Calculations on t-tellurium with PBE+D3(BJ) (remark: without LO-TO splitting) yield a highest zone-center phonon frequency of 126 cm⁻¹. When it is measured, the highest zone-centre phonon is 142 cm⁻¹ (crystalline tellurium, Raman scattering). Calculations on ordered ZnSe0.5Te0.5 (space group R3m) (uniaxial strain ∥ [0001]: -1%) with DFT (PBEsol) yield a lowest optical phonon at the zone centre (negative if imaginary) of 44.20 cm⁻¹. With DFT (PBEsol), we obtain for HfZrNi2Si4 (space group Pm) ((001) biaxial strain, ε = +1.5%) a longest distance from Si to its first shell of neighbours of 2.912 Å and a strain normal to the (001) plane of -1.624 %. Calculations on Sr2ZrTiO6 (space group Amm2) with DFT (PBE) (remark: without LO-TO splitting) yield a highest zone-center phonon frequency of 785 cm⁻¹. Calculations on In4AlP4As (space group Imm2) with MACE-MPA-0 (machine-learned potential) yield a volume of 25.9 Å³ per atom. Calculations on ordered In0.75Ga0.25P (space group I-43m) with PW91 yield a density of states within about 0.2 eV of the Fermi level of 0.349 states/eV per atom. Calculations on CuGeO2 (space group P4mm) (external pressure of 1 GPa) with r2SCAN+rVV10 yield a density of states within about 0.2 eV of the Fermi level of 0.246 states/eV per atom. Calculations on Y2HfTiO7 (space group Cm) with MACE-MPA-0 (machine-learned potential) yield a shear modulus (Hill average) of 35.77 GPa, a Young's modulus (Hill average) of 97.15 GPa, a Poisson's ratio (Hill average) of 0.358, a longitudinal speed of sound in a polycrystal of 5.749 km/s, a transverse speed of sound in a polycrystal of 2.705 km/s and an elastic Debye temperature of 360.2 K. Calculations on Ni3Sn4 (space group C2/m) with DFT-LDA yield a volume of 16.9 Å³ per atom. In the lab, it shows a volume of 17.86 Å³/atom (diffraction). Calculations on Ca2LaRuO6 (space group R-3) with r2SCAN meta-GGA (remark: not the ground state) yield a mean electron effective mass of 1.00 electron masses. With SevenNet-0+D3(BJ) (machine-learned potential), we obtain for barium aluminum tantalate (space group P4/mmm) an elastic constant C44 of 112.7 GPa, a Poisson's ratio (Hill average) of 0.232, a longitudinal speed of sound in a polycrystal of 6.257 km/s, a transverse speed of sound in a polycrystal of 3.697 km/s and an elastic Debye temperature of 519.1 K. Calculations on gadolinium orthogallate (space group C2/m) with SevenNet-l3i5 (machine-learned potential) yield a shear modulus (Hill average) of 45.30 GPa and a Young's modulus (Hill average) of 121.9 GPa. Calculations on ScGaAl2N4 (space group P-42m) with GW (G₀W₀@PBE) yield a computed band gap of 4.20 eV. With DFT-LDA, we obtain for MgAl2S2Se2 (space group R-3m) (-2.4% biaxial strain in the (0001) plane, other dimensions held) a computed smallest direct gap of 2.305 eV. Calculations on NaLaSn2O6 (space group Fm-3m) (external pressure of 7.5 GPa) with r2SCAN meta-GGA (remark: doubtful) yield a hole mass (harmonic mean over directions) of 1.165 m_e. With DFT (PBE), we obtain for β-germanium nitride a formation energy of -0.02 eV per atom. Measurements on Ge3N4 (phase not stated) find a formation enthalpy of -15.1 kcal/mol (298 K).